Computed values

Calculations on vacancy-ordered double perovskite Cs<sub>2</sub>PtI<sub>6</sub> with HSE06@PBE yield a computed band gap of 1.1 eV. Experimentally, it has a band gap of 1.3 eV (powder, experimental gap).